Calculations on orthorhombic iron disilicide with M08-SO yield a calculated lowest direct bandgap of 3.984 eV. In experiments on FeSi2 (Cmce), the smallest direct gap is 0.85 eV (β, 298 K, optical measurements).
Calculations on Rb2SrSn2S4 (C2/m) (+2% biaxial (001) strain at constant perpendicular cell length) with DFT-r2SCAN yield a calculated lowest direct bandgap of 1.241 eV.
Calculations on Cd2Al2Se3Te2 (P-3m1) ((0001) in-plane biaxial strain of +3%) with r²SCAN0 yield a calculated lowest direct bandgap of 2.844 eV.
Calculations on Ag3InAl2Se6 (I-4) (at 6 GPa) with TASK yield a calculated lowest direct bandgap of 2.218 eV.
With DFT (LDA), we obtain for CS2 (carbon disulfide) (Cmce) (remark: doubtful: it relaxed to a cell whose proportions differ from the given one's by over 8%) a calculated lowest direct bandgap of 2.267 eV.
With DFT-HSE06, we obtain for Ca2HfSnPN3 (Pm) (remark: doubtful) a calculated lowest direct bandgap of 0.319 eV.
Calculations on Pb4SnSe3Te2 (I4mm) (+2% biaxial strain in the (001) plane) with DFT-HSE06 yield a calculated lowest direct bandgap of 0.759 eV, a strain energy of 8.729 meV/atom and a mean in-plane normal stress in the tension-positive convention of 2.157 GPa.
With B1WC, we obtain for InGaS2Se (Cmc2_1) a calculated lowest direct bandgap of 2.484 eV and a 50th-percentile optical transition energy of 6.286 eV.
With HSE06+D3, we obtain for C10H14O4Pt (P-1) (at 1.5 GPa) a calculated lowest direct bandgap of 3.664 eV and a hole effective mass (harmonic mean over directions) of 1.678 m0.
With DFT-HSE06, we obtain for Sr2BiPO6 (Cmc2_1) (lattice fixed to that of Ca2BiPO6) a calculated lowest direct bandgap of 4.526 eV.
Calculations on ScB2N3 (P6_3/m) (lattice fixed to that of AlB2N3) with DFT-HSE06 yield a calculated lowest direct bandgap of 3.312 eV and a hole effective mass (harmonic mean over directions) of 1.582 m0.
With DFT (LDA), we obtain for C4H10NO5Re (Pca2_1) (under an applied pressure of 2 GPa) a calculated lowest direct bandgap of 3.590 eV.
With DFT-HSE06, we obtain for Ca2ZrPdO6 (Fm-3m) a calculated lowest direct bandgap of 3.361 eV.
Calculations on MgZn4STe4 (I-4m2) with HSEsol yield a calculated lowest direct bandgap of 2.076 eV.
With DFT-PBEsol, we obtain for Al7Sb5As2 (R3m) (at 1.5 GPa) a calculated lowest direct bandgap of 0.507 eV.
Calculations on C6N4 (tetracyanoethylene) (P2_1/c) (under an applied pressure of 2 GPa) with rev-vdW-DF2 yield a calculated lowest direct bandgap of 1.817 eV.
Calculations on K2ScTlBr6 (R3) with DFT-PBEsol yield a calculated lowest direct bandgap of 2.934 eV.
With TASK, we obtain for Cs4NiPtSe4 (Cm) a calculated lowest direct bandgap of 1.359 eV.
Calculations on Hg2Zn2SeTe3 (P-4m2) with TASK yield a calculated lowest direct bandgap of 0.778 eV.
Calculations on C10H4F2O2S (Pnma) (at 6 GPa) with DD-PBE0 yield a calculated lowest direct bandgap of 5.463 eV.
Calculations on CdSnO2 (Pmn2_1) with DFT-PBEsol (remark: doubtful: the gap is so narrow that the bands may be crossed or inverted) yield a calculated lowest direct bandgap of 0.457 eV.
With DFT-HSE06, we obtain for CaB6 (calcium hexaboride) (Pm-3m) (lattice fixed to that of BaB6) (remark: doubtful) a calculated lowest direct bandgap of 0.704 eV. In experiments on unstrained CaB6 (cubic hexaboride, Pm-3m), the band gap is 1.15 eV (single crystal, ARPES combined with RIXS and x-ray absorption).
Calculations on BaSrZr2O6 (Pmm2) (on the lattice of BaSrTi2O6) with DFT (LDA) yield a calculated lowest direct bandgap of 3.452 eV.
Calculations on Sb4S3Se2Te (P3m1) (uniaxial strain ε = +1.5% along [1-100]) with HSE06+D3 yield a calculated lowest direct bandgap of 0.757 eV, a strain energy of 1.093 meV/atom and a uniaxial stress σ (positive in tension) of 0.823 GPa.